Calculated properties

Calculations on MoNb₂HfN₄ in P2/m with optB88-vdW yield a calculated band gap of 0.00 eV. Experiment gives unstrained NbN (phase not stated) a band gap of 0 eV (a metal, no gap). Calculations on WC-type niobium nitride in P-6m2 ((0001)-plane biaxial strain: +1%) with r²SCAN yield a calculated band gap of 0.00 eV. With AM05, we obtain for RuHfPb₂O₆ in P4/mmm (external pressure of 9 GPa) a calculated band gap of 0.00 eV. With PBE0@PBE, we obtain for Si₂GeO₆ in C222 ((100)-plane biaxial strain: +3%) a calculated band gap of 6.75 eV. Calculations on ZrMoCS in P-6m2 with PBE yield a calculated band gap of 0.00 eV. With rev-vdW-DF2, we obtain for Sc2AlB3N6 in P-6 a calculated band gap of 1.27 eV. Calculations on a sheet of SnGeS4 (+2% uniaxial strain in its plane, at right angles to a shortest lattice vector) with HSEsol yield a calculated band gap of 1.63 eV. With PBEsol, we obtain for V₃Hf₂N₅ in R-3m ((0001)-plane biaxial strain: +0.8%) a calculated band gap of 0.00 eV. Calculations on an ultrathin sheet of Pb₂SSe with r²SCAN yield a calculated band gap of 1.73 eV. In the lab, unstrained SrTe (Fm-3m) shows a smallest direct gap of 3.6 eV (optical spectroscopy). With GW (G₀W₀@PBE), we obtain for rock-salt strontium telluride ((001)-plane biaxial strain: +1.5%) a calculated band gap of 2.90 eV. Calculations on W4S7Se in P3m1 with HSE06@PBE yield a calculated band gap of 1.21 eV. Calculations on SnCuAg₂ in P2₁/m ((001)-plane biaxial strain: -2.4%) with PBE yield a calculated band gap of 0.00 eV. As measured, LiCl (NaCl structure, Fm-3m) has a band gap of 9.4 eV. Calculations on LiCl in P63mc with WC yield a calculated band gap of 5.81 eV. Calculations on W2MoO9 in Cmmm (-1.5% biaxial strain in the (010) plane) with PBEsol yield a calculated band gap of 0.26 eV. Calculations on NiPdCoMn in Pmm2 with LDA yield a calculated band gap of 0.00 eV. Calculations on Ti₂HfSr₃O₉ in Cmmm (external pressure of 2 GPa) with PBE yield a calculated band gap of 2.33 eV. Calculations on AlInPAs in Pmm2 (+2% uniaxial deformation along [100], cell otherwise fixed) with HSE06 yield a calculated band gap of 1.77 eV. With HSE06@PBE, we obtain for SnCdNa₂S₄ in I-42m a calculated band gap of 2.93 eV. With PBE+D3(BJ), we obtain for VSnSSe3 in P3m1 a calculated band gap of 0.00 eV. With HSE06@PBE, we obtain for TaBiSr₂O₆ in Pmm2 a calculated band gap of 2.77 eV. With PBE, we obtain for γ-titanium monohydride in P4₂/mmc (external pressure of 2.5 GPa) a calculated band gap of 0.00 eV. Calculations on Ge₃Si in P-4m2 (uniaxial strain ε = +1.5% along [100]) with PBE (remark: doubtful: the gap is so narrow that the bands may be crossed or inverted) yield a calculated band gap of 0.05 eV. Calculations on Hf₃Na₂Cl₈ in R-3m with PBEsol yield a calculated band gap of 0.00 eV. Experiment gives SnSSe (alloy, P-3m1) a band gap of 1.59 eV (nanostructure, diffuse reflectance). Calculations on Janus SnSSe in P3m1 (+3.6% uniaxial strain along [11-20], other dimensions held) with GW (G₀W₀@PBE) yield a calculated band gap of 1.05 eV. In the lab, ZrSiO4 (I41/amd) shows a band gap of 7.1 eV (estimate from synchrotron-excited luminescence spectra). With HSE06, we obtain for zirconium silicate in Cmmm a calculated band gap of 3.09 eV. Calculations on Cd3ZnSe4 in P-43m with B3LYP yield a calculated band gap of 1.81 eV. With PBE, we obtain for FeNi in C2/m ((100)-plane biaxial strain: -1.5%) a calculated band gap of 0.00 eV. With revPBE, we obtain for NbTa5IrPt in Pmm2 (on the lattice of NbMo5IrPt) a calculated band gap of 0.00 eV. With GW (G₀W₀@PBE), we obtain for YCl3 in P63/m a calculated band gap of 6.16 eV. With LDA, we obtain for Sn₂CaO₅ in Cmcm a calculated band gap of 1.78 eV. With PBE0, we obtain for PtTiSi in F-43m ((001)-plane biaxial strain: -1.6%) a calculated band gap of 2.26 eV. With HSE06@PBE, we obtain for InAlSb₂ in P-4m2 a calculated band gap of 1.33 eV.